DFT results

crystal; space group; theory; lattice parameter along the a axis [Å]; cell length b [Å]; cell parameter along the c axis [Å]; experimental value
PbAlO(BO3); Pnma; r2SCAN+D4; 6.941; 5.733; 8.054; a = 6.921, b = 5.713, c = 8.021 Å (diffraction, on the paper's own axes)